DFT results

At the MACE-MPA-0 (machine-learned potential) level, Mg3SeTe2 (space group P-3m1) shows a ΔEf of -0.94 eV atom⁻¹. At the DFT (LDA) level, In3PAs2 (space group I-4m2) shows a ΔEf of -0.21 eV atom⁻¹. At the DFT-PBEsol level, In5As2Sb3 (space group R3m) shows a ΔEf of -0.11 eV atom⁻¹. At the DFT-PBEsol level, L12 Rh3Ta shows a ΔEf of -0.62 eV atom⁻¹. Experiment gives YAl2 (Fd-3m) a formation enthalpy of -160 kJ/mol (give or take 0.026, at 298 K, by high-temperature Calvet calorimetry). At the MACE-MPA-0 (machine-learned potential) level, YAl2 (space group Fd-3m) shows a ΔEf of -0.53 eV atom⁻¹. According to WC, TaW2N3 (space group P-6m2) has a ΔEf of -0.81 eV atom⁻¹. At the DFT-PBEsol level, HfW2Si6 (space group C222) shows a ΔEf of -0.44 eV atom⁻¹. According to DFT (LDA), Cd4HgSe5 (space group Imm2) has a ΔEf of -0.41 eV atom⁻¹. At the PET-MAD-S 1.6 (machine-learned potential) level, As2GaN3 (space group Pm) shows a ΔEf of 0.23 eV atom⁻¹. According to DFT-PBE, ordered Ge0.9Si0.1 (space group I-4m2) has a ΔEf of 0.02 eV atom⁻¹. According to DFT-PBE, MnZr2As2 (space group P6_3/mmc) has a ΔEf of -0.78 eV atom⁻¹. In the lab, TiBaO3 (P4mm) shows a formation enthalpy of -1647 kJ/mol (298 K). At the PW91 level, orthorhombic perovskite TiBaO3 shows a ΔEf of -3.31 eV atom⁻¹.